Computed values

PET-MAD-S 1.6 (machine-learned potential) run on orthorhombic B5N3As2 in Imm2 finished: formation enthalpy = -0.27 eV atom⁻¹
rVV10 run on monoclinic W2SnSe3S2Te in Cm finished: formation enthalpy = -0.30 eV atom⁻¹
GGA-PBEsol run on monoclinic YSc2AlN4 in Pm finished: mh* (harmonic average over directions) = 0.523 m0, VRH shear modulus G = 47.57 GPa, Young's modulus (Voigt–Reuss–Hill average) = 128.9 GPa, Poisson's ratio (Voigt–Reuss–Hill average) = 0.355, longitudinal wave speed cL in a polycrystal = 7.218 km/s
HSE06 hybrid DFT run on Cu2ZnSnS4 in I-4, +3% uniaxial strain along [001], other dimensions held (remark: without LO-TO splitting) finished: ω_max(Γ) = 343 cm-1 [experiment: unstrained Cu2ZnSnS4 (I-4): highest zone-centre phonon 352 cm⁻¹ (single crystal, polarised Raman scattering)]
GGA-PBEsol run on tetragonal LaLuV2O8 in I-4m2, using the LuInV2O8 cell parameters finished: lowest Γ-point phonon frequency excluding acoustic modes (imaginary reported as negative) = -125.6 cm-1
MS2 run on tetragonal Mg3YPd4 in P4/mmm (remark: doubtful: it includes the strain energy of another functional's geometry) finished: formation enthalpy = -0.71 eV atom⁻¹
AM05 run on tetragonal CrPt4 in I4/m (remark: not the ground state) finished: electronic density of states near the Fermi level (within about 0.2 eV) = 1.570 states/eV per atom, spin polarisation of the electronic states near the Fermi level = 26.58 %, maximum local spin moment = 2.459 μ_B
DFT-LDA run on cubic TaRhPb in F-43m finished: lowest Γ-point phonon frequency excluding acoustic modes (imaginary reported as negative) = 141.2 cm-1
HSE06 hybrid DFT run on triclinic ordered AuAlSe0.5S1.5 in P1 finished: average volume per atom = 19.6 A^3/atom
HISS run on Zr2CuAs4 in P-4m2 finished: elastic tensor component C33 = 139.7 GPa, elastic tensor component C44 = 69.54 GPa, Poisson's ratio (Voigt–Reuss–Hill average) = 0.255, longitudinal wave speed cL in a polycrystal = 5.397 km/s, S-wave velocity of the polycrystalline material = 3.095 km/s, θD from elastic constants = 388.1 K
HSE12s run on trigonal PbSi5C4Ge2 in P3m1 finished: theoretical E_gap = 0.00 eV
HSE06 hybrid DFT run on tetragonal YMoPb in P4/nmm, using the YMoGe cell parameters (remark: without LO-TO splitting) finished: ω_max(Γ) = 275 cm-1